First-principles data

At the MACE-MPA-0+D3(BJ) (machine-learned potential) level, Sr2AuBiO6 (#12) shows an incompressibility of 84 GPa.

At the GGA-PBEsol level, SrMgGa2 (#160) (remark: doubtful) shows a ħω_p,c of 4.268 eV.

According to PBEsol+D3(BJ), CdCuTeF (#129) has a formation energy of -0.76 eV/atom.

At the r²SCAN level, Ga3AlN4 (#8) shows an average nearest-neighbor distance at the 4-coordinate N site of 1.860 Å.

At the r²SCAN+rVV10 level, Ba5Sb3P (Cmc21) (remark: doubtful) shows a me* of 1.02 m₀.

At the HISS level, RbAgZnSe2 (#67) shows an incompressibility of 19 GPa.

According to HSE, MnPtCu2 (#139) has a mean atomic volume of 13.7 Å^3/atom.

According to CHGNet 0.3.0 (machine-learned potential), NbAgCo3Ni (#160) (biaxial ε∥ = -0.75%, (0001) plane) (remark: without LO-TO splitting) has an ω_max(Γ) of 281 cm⁻¹.

At the GGA-PBEsol level, Cu2SiO4 (#122) shows a mean atomic volume of 11.1 Å^3/atom.

According to GGA-PBEsol, Lu2Ni2Ga (Immm) has a mass density of 10.53 g/cm3, an average nearest-neighbour interatomic distance of 2.563 Å, a lattice parameter along the a axis of 4.074 Å, a unit-cell edge length b of 5.206 Å, a lattice constant c of 7.983 Å and an average nearest-neighbor distance at the 15-coordinate Lu site of 3.077 Å.

According to r²SCAN, CsRbThBaS4 (#10) (fixed CsRbThPbS4 cell) has a lowest zone-center optical phonon frequency (negative if imaginary) of 47.70 cm⁻¹.

According to PET-OMat-S (machine-learned potential), SrCaNI (#164) has a mean atomic volume of 25.2 Å^3/atom.

According to HSE, TiSi2C3 (#156) (uniaxially strained by -3% along [0001]) has a calculated direct gap Eg,dir of 2.200 eV.

At the PET-OMat-S (machine-learned potential) level, TiAgGa (#38) shows a Debye temperature from elastic constants of 341.2 K.

At the optB86b-vdW level, HfNbN (#65) (remark: doubtful: it includes the strain energy of another functional's geometry) shows a formation energy of -1.15 eV/atom.

At the WC level, SrYAl2 (#38) shows an electronic density of states near the Fermi level (within about 0.2 eV) of 0.642 states/eV per atom and a Fermi velocity averaged over the Fermi surface of 3.254 10⁵ m/s.

According to OFR2, NaIn3 (#139) has a mean atomic volume of 24.4 Å^3/atom.

According to PBEsol+SOC, VSnO4 (Cmmm) has a maximum local spin moment of 0.998 μB and a maximum on-site orbital magnetic moment (absolute value) of 0.031 μB.

At the DFT-LDA level, GaAl2Sb3 (#156) shows a formation energy of -0.14 eV/atom.

According to GGA-PBEsol, ZnO (#87) (remark: without LO-TO splitting) has an ω_max(Γ) of 635 cm⁻¹. In the lab, ZnO (P63mc) shows a highest zone-centre phonon of 552 cm⁻¹ (the silent B1 mode, at 10 K, by inelastic neutron scattering, on a single crystal).

According to r²SCAN, WRu3Al2 (#123) (biaxial ε∥ = +1%, (100) plane) has a lattice constant c of 9.205 Å, a mass density of 10.73 g/cm3, an average nearest-neighbour interatomic distance of 2.607 Å, a shortest bond length from Al to its first coordination sphere of 2.567 Å, a longest Al–X distance (X = first-shell neighbor) of 3.174 Å and a strain perpendicular to the (100) plane of -0.932 %.

According to GFN1-xTB (tight binding), Ga5P4Sb (#44) (remark: without LO-TO splitting) has an ω_max(Γ) of 337 cm⁻¹.

According to r²SCAN, PbTaNbO6 (#8) has an average high-frequency dielectric constant of 4.600 and a zero-frequency electronic refractive index (directional average) of 2.145.

According to HSE, MnZn2CoSe4 (#111) (uniaxially strained by +1.5% along [001]) (remark: without LO-TO splitting) has an ω_max(Γ) of 258 cm⁻¹.

At the r²SCAN level, K2CoF2Br2 (C2/m) (+1% biaxial strain in the (001) plane) shows a magnetization M of 0.43 μ_B/atom.

At the EAM (force field) level, AuAg3 (#25) shows a mean atomic volume of 17.0 Å^3/atom.

At the GGA-PBEsol level, CaMg2P2O8 (P-3) shows a lowest zone-center optical phonon frequency (negative if imaginary) of 80.15 cm⁻¹, an average high-frequency dielectric constant of 2.539, a zero-frequency electronic refractive index (directional average) of 1.594 and a birefringence Δn (ne − no) of 0.002.

At the r²SCAN level, LaLu3S4TeSe (#1) shows a me* of 0.45 m₀.

According to HSE, B4PAsSb2 (#121) (ε_biax = +3% in the (001) plane, all other strains zero) has a calculated energy band gap of 1.24 eV.

According to r²SCAN, ScPt2Ag (#139) has an in-plane ρλ product of 15.24 10⁻¹⁶ Ω m² and a product of resistivity and electron mean free path along the c direction of 12.69 10⁻¹⁶ Ω m².

According to r²SCAN, Ga4In2PSb5 (P3m1) (-2.4% biaxial strain in the (11-20) plane) has a strain energy of 11.53 meV/atom and a half-trace of the in-plane stress tensor (compression negative) of -2.725 GPa.

According to GGA-PBEsol, Ti3Pt3Pb2Si (#156) (fixed Ti3Pt3Ge2Si cell) has a calculated energy band gap of 0.85 eV.